According to DFT-r2SCAN, the point defect Pb_Hf in polar orthorhombic HfO2 [Pca21, orthorhombic] (25% Pb-doped) has an a-axis length of 5.337 Å, a length of lattice vector b of 5.079 Å, a lattice parameter c of 5.126 Å, an average nearest-neighbor distance at the 7-coordinate dopant site of 2.245 Å and a change in average atomic volume of 4.056 %.
According to DFT-PBEsol, the barium ytterbium nickel oxide BaYb2NiO5 [Immm, orthorhombic] has an a-axis length of 3.679 Å, a length of lattice vector b of 5.616 Å, a lattice parameter c of 11.08 Å, a theoretical density of 9.023 g cm⁻³, a mean nearest-neighbour (NN) spacing of 2.161 Å and a min. internuclear distance of 1.839 Å. In experiments on BaYb2NiO5 (Immm), a = 3.745, b = 5.707, c = 11.04 Å (diffraction, on the paper's own axes).
According to DFT-HSE06, ordered YIn0.5Al0.5N2 [Pm, monoclinic] has an a-axis length of 5.465 Å, a length of lattice vector b of 3.590 Å and a lattice parameter c of 6.250 Å.
At the r2SCAN+D3(BJ) level, the point defect Sn_Sb (3-fold site) in Sb2AsSe2 [C2/m, monoclinic] (substituted fraction x = 1/12) shows an a-axis length of 11.12 Å, a length of lattice vector b of 4.048 Å, a lattice parameter c of 12.83 Å, an average nearest-neighbor distance at the 3-coordinate dopant site of 2.742 Å and a change in average atomic volume of -0.340 %.
At the DFT-r2SCAN level, the point defect Sr_Sc in 2H-ScCuO2 [P63/mmc, hexagonal] (substituted fraction x = 1/8) shows an a-axis length of 3.283 Å, a lattice parameter c of 11.36 Å, an average nearest-neighbor distance at the 6-coordinate dopant site of 2.371 Å and a change in average atomic volume of 4.261 %.
According to DFT-r2SCAN, the point defect Zn_Pt in intermetallic Fe4Pt [I4/m, tetragonal] (substituted fraction x = 1/5) has an a-axis length of 6.540 Å, a lattice parameter c of 2.933 Å, an average nearest-neighbor distance at the 14-coordinate dopant site of 2.703 Å and a change in average atomic volume of -0.737 %.
According to r2SCAN+D3(BJ), the point defect Sb_Se (next to 3 Ge) in ordered Sn0.5Ge0.5SSe [P3m1, trigonal] (substituted fraction x = 1/8) has an a-axis length of 3.620 Å, a lattice parameter c of 12.34 Å, an average nearest-neighbor distance at the 3-coordinate dopant site of 2.781 Å and a change in average atomic volume of 1.700 %.
At the DFT-r2SCAN level, Rh3Ni4 [I4/mmm] shows an a-axis length of 2.614 Å, a lattice parameter c of 24.94 Å, a theoretical density of 10.59 g cm⁻³, a mean nearest-neighbour (NN) spacing of 2.519 Å and a min. internuclear distance of 2.475 Å.
At the DFT-r2SCAN level, the magnesium lead tin selenide MgPbSn4Se6 [P2/m, monoclinic] shows an a-axis length of 7.373 Å, a length of lattice vector b of 4.224 Å and a lattice parameter c of 10.30 Å.
At the DFT-HSE06 level, ZrTiO4 [Pmn21] shows an a-axis length of 3.127 Å, a length of lattice vector b of 9.861 Å, a lattice parameter c of 5.006 Å, a theoretical density of 4.369 g cm⁻³, a mean nearest-neighbour (NN) spacing of 1.971 Å and an average nearest-neighbor distance around Ti (CN = 6) of 1.988 Å. Experiment gives ZrTiO4 (orthorhombic, Pbcn) a density of 5.15 g/cm³ (theoretical density from unit cell).
At the r2SCAN+rVV10 level, SnB2O3F2 [Cm] shows an a-axis length of 4.498 Å, a length of lattice vector b of 7.791 Å, a lattice parameter c of 4.638 Å, a theoretical density of 4.624 g cm⁻³, a mean nearest-neighbour (NN) spacing of 1.555 Å and an average nearest-neighbor distance around Sn (CN = 3) of 2.285 Å.
According to DFT-r2SCAN, Pb substituting for Si (4-fold site) in La2Pt4AlSi3 [C222] (1 in 9) has an a-axis length of 6.114 Å, a length of lattice vector b of 6.128 Å, a lattice parameter c of 10.15 Å, an average nearest-neighbor distance at the 4-coordinate dopant site of 2.746 Å and a change in average atomic volume of 2.547 %.
At the DFT-r2SCAN level, Cl substituting for S (next to 3 W) in a sheet of TaW2SnS8 (1 in 32) shows an a-axis length of 3.306 Å, a length of lattice vector b of 11.69 Å, a vertical height h between the lowest and highest atoms of 3.209 Å, an average nearest-neighbor distance at the 3-coordinate dopant site of 2.482 Å and a per-atom area change ΔA/A0 of -0.103 %.
According to DFT-r2SCAN, Co2WSi2 [I4/mmm] has an a-axis length of 3.513 Å and a lattice parameter c of 9.820 Å.
At the DFT-r2SCAN level, the point defect S_Sb in potassium copper antimonide K2CuSb [Cmcm, orthorhombic] (substituted fraction x = 1/8) shows an a-axis length of 10.42 Å, a length of lattice vector b of 7.836 Å, a lattice parameter c of 6.229 Å, an average nearest-neighbor distance at the 2-coordinate dopant site of 2.291 Å and a change in average atomic volume of -2.207 %.
According to DFT-r2SCAN, the point defect Nb_Ti in titanium tungsten silicide TiWSi [Pnma, orthorhombic] (substituted fraction x = 1/8) has an a-axis length of 6.712 Å, a length of lattice vector b of 3.375 Å, a lattice parameter c of 8.059 Å, an average nearest-neighbor distance at the 15-coordinate dopant site of 3.000 Å and a change in average atomic volume of 0.334 %.
According to DFT-r2SCAN, the tungsten boride W3B2 [P4/mbm, tetragonal] has an a-axis length of 6.031 Å, a lattice parameter c of 3.155 Å, a theoretical density of 16.59 g cm⁻³, a mean nearest-neighbour (NN) spacing of 2.225 Å and a min. internuclear distance of 1.994 Å.
At the DFT-HSE06 level, the calcium vanadium oxide CaV2O5 [Pmmn, orthorhombic] (remark: not the ground state) shows an a-axis length of 3.562 Å, a length of lattice vector b of 11.31 Å and a lattice parameter c of 5.025 Å. In the lab, it shows a = 3.6 Å (X-ray diffraction, on the paper's own axes).
According to DFT-r2SCAN, intermetallic Ti2CuSn [P4/mmm, tetragonal] has an a-axis length of 3.972 Å and a lattice parameter c of 4.165 Å.
According to DFT-r2SCAN, the point defect Zr_Ti (3-fold site) in hafnium titanium nitride Hf2Ti3N4 [P-3m1, trigonal] (substituted fraction x = 1/12) has an a-axis length of 3.110 Å, a lattice parameter c of 12.49 Å, an average nearest-neighbor distance at the 3-coordinate dopant site of 2.251 Å and a change in average atomic volume of 1.365 %.
At the DFT-r2SCAN level, In4GaP4Sb [Imm2] shows an a-axis length of 4.198 Å, a length of lattice vector b of 4.200 Å, a lattice parameter c of 29.80 Å, a theoretical density of 4.897 g cm⁻³, a mean nearest-neighbour (NN) spacing of 2.546 Å and a min. internuclear distance of 2.440 Å.
At the DFT-r2SCAN level, the point defect Ta_Hf in ordered HfAs0.5P0.5 [R-3m, rhombohedral] (substituted fraction x = 1/32) shows an a-axis length of 3.738 Å, a lattice parameter c of 18.55 Å, an average nearest-neighbor distance at the 6-coordinate dopant site of 2.636 Å and a change in average atomic volume of -0.312 %.
According to DFT-HSE06, the point defect Ga_B (site 2 of 2) in Al2B3N5 [Imm2, orthorhombic] (16.7% Ga-doped) has an a-axis length of 2.831 Å, a length of lattice vector b of 14.21 Å, a lattice parameter c of 4.002 Å, an average nearest-neighbor distance at the 4-coordinate dopant site of 1.888 Å and a change in average atomic volume of 7.435 %.
At the DFT-r2SCAN level, PtPd3Au2 [P4/mmm] shows an a-axis length of 2.813 Å, a lattice parameter c of 11.98 Å, a theoretical density of 15.91 g cm⁻³, a mean nearest-neighbour (NN) spacing of 2.791 Å and a min. internuclear distance of 2.768 Å.
According to DFT-r2SCAN, the point defect Sn_Ta in MAX-phase Ta2GaC (substituted fraction x = 1/16) has an a-axis length of 3.113 Å, a lattice parameter c of 13.71 Å, an average nearest-neighbor distance at the 3-coordinate dopant site of 2.586 Å and a change in average atomic volume of 1.452 %.
According to DFT-r2SCAN, the barium iridium oxide Ba2Ir3O8 [C2/m, monoclinic] has an a-axis length of 11.93 Å, a length of lattice vector b of 6.448 Å and a lattice parameter c of 5.445 Å.
According to DFT-r2SCAN, the point defect Cl_S in a sheet of tantalum sulfide Ta2S (substituted fraction x = 1/8) has an a-axis length of 3.305 Å, a vertical height h between the lowest and highest atoms of 8.026 Å, an average nearest-neighbor distance at the 5-coordinate dopant site of 3.070 Å and a per-atom area change ΔA/A0 of -0.709 %.
At the DFT-r2SCAN level, S substituting for B in AlB2-type TiB2 [P6/mmm] (1 in 16) shows an a-axis length of 3.065 Å, a lattice parameter c of 3.250 Å, an average nearest-neighbor distance at the 3-coordinate dopant site of 1.904 Å and a change in average atomic volume of 3.188 %.
At the DFT-r2SCAN level, the titanium telluride Ti2Te3 [R-3, rhombohedral] shows an a-axis length of 6.796 Å and a lattice parameter c of 19.01 Å.
At the r2SCAN+D3(BJ) level, the point defect Br_Se (site 1 of 3) in TaSn2S3Se3 [P3m1, trigonal] (8.33% Br-doped) shows an a-axis length of 3.646 Å, a lattice parameter c of 18.32 Å, an average nearest-neighbor distance at the 3-coordinate dopant site of 2.846 Å and a change in average atomic volume of 0.677 %.
According to DFT-r2SCAN, the point defect Al_Ge in TiMoSiGe [Pmm2, orthorhombic] (substituted fraction x = 1/8) has an a-axis length of 2.978 Å, a length of lattice vector b of 7.924 Å, a lattice parameter c of 5.204 Å, an average nearest-neighbor distance at the 12-coordinate dopant site of 2.809 Å and a change in average atomic volume of -0.252 %.
At the DFT-PBEsol level, the indium silver telluride InAg17Te12 [C2, monoclinic] shows an a-axis length of 12.19 Å, a length of lattice vector b of 13.03 Å and a lattice parameter c of 9.671 Å.